Simulation summary

DFT-LDA gives AlInSb2 (space group R3m, no. 160) a calculated direct band gap of 0.174 eV.
DSH predicts that Sn2BO3Br (space group P321) (on the lattice of Pb2BO3Br) has a calculated direct band gap of 4.447 eV.
hybrid DFT (HSE06) gives Cd2HgZn3Se6 (space group P3m1) a calculated direct band gap of 1.181 eV.
evGW0@r2SCAN gives Sn2ZnBeSb3P (space group P1, no. 1) a calculated direct band gap of 0.862 eV.
DD-r2SCANH gives LiReO4 (space group I-4) a calculated direct band gap of 8.930 eV.
DSH predicts that LiRbSeO4 (space group F-43m, no. 216) has a calculated direct band gap of 9.157 eV.
revTPSS gives TiGe3C4 (space group R3m, no. 160) (at the lattice parameters of TiSi3C4) a calculated direct band gap of 1.720 eV.
HISS+SOC gives AlIn3P4 (space group I-42m, no. 121) ((100) biaxial strain, ε = -2.4%) a calculated direct band gap of 2.447 eV. Experimentally, AlIn3P4 (alloy, P63mc) has a band gap of 2.05 eV (nanostructure, 300 K, cathodoluminescence).
SCAN0 gives AgCuCdSiSe4 (space group I-4) a calculated direct band gap of 2.299 eV.
AM05 predicts that BiO2 (space group C2/c, no. 15) has a calculated direct band gap of 1.371 eV. In the lab, it shows a band gap of 2.0 eV (powder).
DFT (PBEsol) gives ZnAg2SiSe2S2 (space group C2, no. 5) a calculated direct band gap of 1.266 eV.
DFT (r2SCAN) predicts that perovskite LuLaO3 ((001) biaxial strain, ε = +1%) has a calculated direct band gap of 4.698 eV. Experimentally, LuLaO3 (Pnma) has an optical gap of 5.6 eV (at an unstated temperature, on a single crystal).
DD-RSH-CAM gives beta-GaSe (space group P63/mmc) (-1% biaxial strain in the (10-10) plane) a calculated direct band gap of 2.330 eV. As measured, unstrained GaSe (P63/mmc) has a smallest direct gap of 1.97 eV (powder, diffuse reflectance).
hybrid DFT (HSE06) gives Ga4B2As5Sb (space group P3m1) a calculated direct band gap of 0.369 eV.
HISS+SOC predicts that InGa2Te2Se (space group Cm) (-1.5% biaxial strain in the (001) plane) has a calculated direct band gap of 2.063 eV.
PBEsol+U gives TiCdO3 (space group R3c, no. 161) (at the lattice parameters of MgTiO3) a calculated direct band gap of 2.913 eV. Experimentally, unstrained TiCdO3 (Pnma) has a band gap of 2.8 eV (powder, diffuse reflectance).
hybrid DFT (HSE06) predicts that Ca2SeF2 (space group I4/mmm, no. 139) has a calculated direct band gap of 4.106 eV and a directionally averaged hole effective mass (harmonic mean) of 0.662 m0.
hybrid DFT (HSE06) gives magnesite (MgCO3) (space group R-3c) (at 15 GPa) a calculated direct band gap of 7.557 eV.
DFT-LDA gives NaAlS2 (space group C2) (on the lattice of NaAlSe2) a calculated direct band gap of 3.036 eV.
hybrid DFT (HSE06) predicts that MgCdZnS3 (space group Cm) has a calculated direct band gap of 3.110 eV and a directionally averaged hole effective mass (harmonic mean) of 0.555 m0.
r2SCAN0 gives Zn3MgSe2Te2 (space group P3m1, no. 156) (2 GPa) a calculated direct band gap of 2.756 eV.
hybrid DFT (HSE06) gives rhombohedral TiBaO3 (space group R3m, no. 160) a calculated direct band gap of 4.334 eV. In experiments on TiBaO3 (tetragonal, P4mm), the smallest direct gap is 3.05 eV (single crystal, 298 K, from k^2 extrapolation, optical absorption edge).
GW (G₀W₀@HSE06) gives GaInScN3 (space group P3m1, no. 156) a calculated direct band gap of 2.981 eV.
PBE0 gives Th2NAsO (space group P3m1) (+1.5% biaxial strain in the (0001) plane) a calculated direct band gap of 2.541 eV.
DD-r2SCANH gives Cd2YAsO6 (space group R3, no. 146) (at the lattice parameters of YCd2SbO6) a calculated direct band gap of 3.849 eV.
DFT (r2SCAN) gives Mg8SeSTe6 (space group Pm, no. 6) (-2% [010] uniaxial strain) a calculated direct band gap of 3.004 eV.
EV93 gives Sn3SiO8 (space group Cmmm, no. 65) (at the lattice parameters of Sn3GeO8) a calculated direct band gap of 1.331 eV.
HSE03 gives CoIr3Sb4Te4 (space group R3) (+2.4% biaxial strain in the (0001) plane) a calculated direct band gap of 1.225 eV.
CAM-B3LYP gives AlGaN2 (space group R-3m, no. 166) (6 GPa) a calculated direct band gap of 7.554 eV.
DFT (PBEsol) gives CdCaO2 (space group P4/mmm, no. 123) a calculated direct band gap of 1.223 eV. In the lab, Cd0.5Ca0.5O (alloy, Fm-3m) shows an optical gap of 2.83 eV.
r2SCAN+D4 gives Mg4CdO5 (space group I-4m2, no. 119) (sheared by +2.25% between the [001] and [100] axes) a calculated direct band gap of 2.357 eV.
HISS+SOC gives Rb2Ca2SbBi (space group P4mm) (+1.5% uniaxial strain along [100]) a calculated direct band gap of 1.579 eV.